Computed values

compound; symmetry; system; functional; remark; result; measured
Ta-Ir-Al compound TaIr3Al2; P4/mmm; -; DFT-r2SCAN; -; "stiffness matrix element C33 430.4 GPa; stiffness matrix element C44 159.5 GPa; VRH Poisson's ratio 0.274; longitudinal sound speed in the polycrystalline material 5.411 km s⁻¹; aggregate shear-wave velocity V_S 3.021 km s⁻¹; Debye temperature from elastic constants 413.2 K"; -
lanthanum monoantimonide; P63/mmc; -; PET-OMat-S (machine-learned potential); -; average volume per atom 43.4 Å^3/atom; LaSb (Fm-3m): volume 34.17 Å³/atom (diffraction)
Zr3NbAl2C2; P3m1; -1% biaxial strain in the (0001) plane; DFT (LDA); -; calculated energy gap 0.00 eV; -
3C-carborundum; F-43m; (111)-plane biaxial strain: +2%; GLLB-SC; -; calculated lowest direct bandgap 5.364 eV; unstrained SiC (3C, F-43m): smallest direct gap 6.0 eV (298 K)
Ni-Au-Al compound Ni4AuAl3; P4/mmm; -; PET-OMat-S (machine-learned potential); -; average volume per atom 12.6 Å^3/atom; -
palladium cobalt nickel germanide (Pd2CoNiGe2); P-4m2; -; DFT-r2SCAN; -; average volume per atom 13.5 Å^3/atom; -
TaNbO4; Pmn21; at 20 GPa; DFT-r2SCAN; -; "lattice constant a 2.810 Å; b lattice parameter 9.899 Å; c-axis length 4.649 Å; calculated density 8.675 g/cm3; average nearest-neighbor distance ⟨d_NN⟩ 1.956 Å; shortest bond length from Ta to its first coordination sphere 1.930 Å"; -
Hf-Cr-In compound HfCr2In; P4/mmm; -; DFT-r2SCAN; not the ground state; "calculated density 9.580 g/cm3; average nearest-neighbor distance ⟨d_NN⟩ 2.818 Å; lattice constant a 4.581 Å; c-axis length 3.281 Å; mean distance d_avg of the 12 nearest atoms from the Cr site 2.958 Å"; -